Simulation summary

PET-OMAD-S (machine-learned potential) run on InBiSe2 in Pm finished: energy difference ΔE with respect to the R3m arrangement having 40% dissimilar-atom pairs = 45.70 meV atom⁻¹
HSE06 run on MoNiAg2Al6 in Amm2, under 6 GPa pressure finished: N(E) within ~0.2 eV of E_F = 0.189 states/eV per atom
HISS run on Pd2CuGa in P4/mmm, -1.6% (001) biaxial strain finished: calculated bandgap energy = 0.00 eV
rVV10 run on C4O2Se4 in P21/c, +1.5% (010) biaxial strain finished: electron band mass = 1.83 m0
HSE06 run on Cd5MnPt6 in Immm finished: net magnetization = 0.40 μB per atom
HSE06 run on ordered AlP0.25As0.75 in Amm2 finished: calculated smallest direct gap = 2.202 eV
r2SCAN+SOC run on LaPt2SbAs in P4/nmm finished: formation energy from the elements = -1.01 eV/atom
HSE06 run on ordered SnSe0.5Te0.5 in Pmn21 finished: calculated bandgap energy = 0.80 eV
MS2 run on LaPtInO6 in P312 finished: calculated bandgap energy = 0.00 eV
r2SCAN+D3(BJ) run on CSe2 in Pbcn, under 3 GPa pressure finished: enthalpy relative to the P42/mnm phase = -19.14 meV atom⁻¹
r2SCAN run on Sn5Ge2Pb3 in R3m finished: volume = 34.8 Å^3/atom
LDA run on Cu2Ge in P-62m finished: volume = 13.3 Å^3/atom
TASK run on CBr4N2S3 in Pna21, under 1 GPa pressure finished: calculated smallest direct gap = 1.651 eV
LDA run on IrSb in P63mc finished: volume = 23.6 Å^3/atom
r2SCAN run on CdHgSSe in P3m1 (remark: without LO-TO splitting) finished: top zone-centre optical mode = 246 cm⁻¹
BEEF-vdW run on Pt7Ge4 in Imm2 finished: N(E) within ~0.4 eV of E_F = 0.346 states/eV per atom
SevenNet-l3i5 (machine-learned potential) run on Rh5Ni in P-3m1 finished: formation energy from the elements = 0.03 eV/atom
LAK run on AgCrTe2 in Cm (remark: not the ground state; doubtful: it includes the strain energy of another functional's geometry) finished: formation energy from the elements = -0.25 eV/atom
PBEsol+D3(BJ) run on Al6SbAs5 in R3 (remark: doubtful: it includes the strain energy of another functional's geometry) finished: formation energy from the elements = -0.29 eV/atom
TASK run on C5H8Te3 in C2/c finished: electron band mass = 1.53 m0
PET-OMAD-S (machine-learned potential) run on SrMg6Al2 in P4/mmm finished: bulk modulus K = 37 GPa
TM run on RbUO3 in Pm-3m finished: largest local magnetic moment (spin contribution) = 1.063 μB; vs experiment: ordered moment = 0.2 μB (for U, low-temperature neutron powder diffraction)
SevenNet-0 (machine-learned potential) run on SnTiCl6 in Fm-3m finished: Hill shear modulus = 9.65 GPa, Hill-averaged Young's modulus = 26.00 GPa, elastic stiffness coefficient c11 = 63.31 GPa, elastic stiffness coefficient c12 = 11.04 GPa, elastic stiffness coefficient c44 = 4.20 GPa, ν_H = 0.348
vdW-DF-cx run on Ru2AgCu5 in P3m1, ε_[0001] = -3%, uniaxial finished: N(E) within ~0.2 eV of E_F = 0.810 states/eV per atom
r2SCAN run on YSc3In2N6 in Amm2, -2.4% (001) biaxial strain (remark: doubtful) finished: electron band mass = 0.39 m0
LDA run on rhombohedral Ba2BiSbO6 finished: volume = 15.4 Å^3/atom; vs experiment: volume = 15.66 Å³/atom (diffraction)
r2SCAN run on ordered NbSe0.5S0.5 in Cm finished: N(E) within ~0.4 eV of E_F = 0.615 states/eV per atom, energy difference ΔE with respect to the Pmm2 arrangement having 25% dissimilar-atom pairs = -0.887 meV atom⁻¹
PET-OMat-S (machine-learned potential) run on Rb2PbI4 in C2/m (remark: without LO-TO splitting) finished: top zone-centre optical mode = 91 cm⁻¹
vdW-DF-C09 run on Mo3Ir2Ni in P-6m2 finished: N(E) within ~0.2 eV of E_F = 0.898 states/eV per atom
SevenNet-l3i5 (machine-learned potential) run on CuScTe2 in I-42d (remark: without LO-TO splitting) finished: top zone-centre optical mode = 226 cm⁻¹
SCAN run on AlMo3 in Fm-3m finished: volume = 15.2 Å^3/atom
HSEsol run on CH3Br in P21/c finished: calculated bandgap energy = 5.54 eV